Computed values

Within GGA-PBEsol, Hf₂ZrNbN₄ (space group #47) is found to have a volume of 11.3 Å³/atom.
scheelite LuNbO₄ was studied in GGA-PBEsol, where its volume equals 11.7 Å³/atom.
fluorite CdF₂ (-0.75% uniaxial strain along [111]) was studied in GGA-PBEsol, where its volume equals 12.9 Å³/atom. Measurements on unstrained CdF2 (Fm-3m) find a volume of 13.03 Å³/atom (diffraction).
Within GGA-PBEsol, ordered Cs₀.₅K₀.₅BeBr₃ (space group #8) (-1.5% biaxial strain in the (100) plane) is found to have a volume of 30.8 Å³/atom.
Rb2Na4Ag2S3O (space group Pm) was studied in HSE, where its volume equals 27.2 Å³/atom.
W₂PtPd₃ (space group #25) was studied in BLYP, where its volume equals 15.9 Å³/atom.
CdSn2I3Br3 (space group Cm) was studied in LDA, where its volume equals 33.7 Å³/atom.
Within r²SCAN+D3(BJ), HfS2 (space group R-3m) (+0.5% uniaxial strain along [0001]) is found to have a volume of 22.8 Å³/atom.
Within GGA-PBEsol, SnGeSi (space group P-3m1) is found to have a volume of 25.4 Å³/atom.
Within r²SCAN, YNiIn₂ (space group #63) is found to have a volume of 20.6 Å³/atom. As measured, it has a volume of 20.52 Å³/atom (diffraction).
Within r²SCAN+SOC, WPt₂ (space group #71) is found to have a volume of 15.1 Å³/atom.
4H-Ge (space group P63/mmc) was studied in optPBE-vdW, where its volume equals 24.1 Å³/atom. In the lab, Ge (Fd-3m) shows a volume of 22.63 Å³/atom (diffraction).
Hg₃Te₂F₂ (space group #199) was studied in MS1, where its volume equals 26.0 Å³/atom.
ordered CdSe₀.₅Te₀.₅ (space group #160) was studied in mBEEF, where its volume equals 32.3 Å³/atom.
Within r²SCAN, SnCSi₆ (space group #8) is found to have a volume of 18.8 Å³/atom.
Ta6C5 (space group C2/m) (+2% biaxial strain in the (001) plane) was studied in SevenNet-l3i5 (machine-learned potential), where its volume equals 12.5 Å³/atom.